First-principles data

| Compound | Symmetry | Theory | Remark | Mean atomic volume [Å3/atom] | measured |
|---|---|---|---|---|---|
| EuAuSb | P63/mmc | AM05 | - | 25 | volume = 26.70 Å³/atom (diffraction) |
| Hf3Ge2 | P4/mbm | revPBE | - | 19 | - |
| Pb4(BO3)2(SO4) | P21/c | PBEsol | - | 15 | volume = 14.55 Å³/atom (294 K, diffraction) |
| SrGe2 | P-3m1 | rev-vdW-DF2 | - | 25 | volume = 25.11 Å³/atom (diffraction) |
| SnF4 | I4/mmm | vdW-DF3-opt2 | - | 13 | volume = 13.01 Å³/atom (diffraction) |
| LaNi | Cmcm | r2SCANh | - | 23 | - |
| C40 CrSi2 | P6222 | vdW-DF3-opt2 | - | 12 | volume = 12.02 Å³/atom (diffraction) |
| SrHI3O9 | P21/c | BLYP | it relaxed far from the starting structure | 17 | - |
| CdSiP2 chalcopyrite | - | r2SCAN | - | 21 | - |
| Pd3Si | Pnma | vdW-DF-cx | - | 14 | - |
| HoIr | Pm-3m | PBE+D3 | - | 19 | volume = 19.36 Å³/atom (diffraction) |
| Bi4Ge3O12 | I-43d | BEEF-vdW | - | 16 | volume = 15.22 Å³/atom (diffraction) |
| Na2Be4(B2O5)(BO3)2 | P1 | rVV10 | - | 10 | - |
| hexagonal perovskite Ba5Ta4O15 | - | r2SCAN+D3 | - | 14 | volume = 14.23 Å³/atom (diffraction) |
| tetragonal PdS | - | PBE | - | 18 | volume = 17.08 Å³/atom (diffraction) |
| Lu5Sn3 | P63/mcm | PET-OMat (a learned potential that was trained on PBE), at its own relaxed structure and not DFT's | - | 27 | - |
| hexagonal close-packed Os | - | vdW-DF-cx | - | 14 | volume = 13.98 Å³/atom (diffraction) |
| rock salt BaO | Fm-3m | PBE+D3 | - | 21 | - |
| B20 MnSi | - | MACE-MPA-0 (a learned potential that was trained on PBE), at its own relaxed structure and not DFT's | - | 12 | volume = 11.82 Å³/atom (diffraction) |
| orthorhombic BaBr2 | - | vdW-DF-cx | - | 33 | volume = 33.90 Å³/atom (diffraction) |
| tetragonal USi2 | - | vdW-DF3-opt2 | - | 18 | volume = 18.14 Å³/atom (diffraction) |
| pyrite-type MnTe2 | Pa-3 | MACE-MPA-0 (a learned potential that was trained on PBE), at its own relaxed structure and not DFT's | - | 25 | volume = 27.89 Å³/atom (diffraction) |
| FeB-type ThSi | - | vdW-DF2 | - | 27 | volume = 24.08 Å³/atom (diffraction) |
| GdAgGe | P-62m | BEEF-vdW | - | 22 | volume = 20.92 Å³/atom (diffraction) |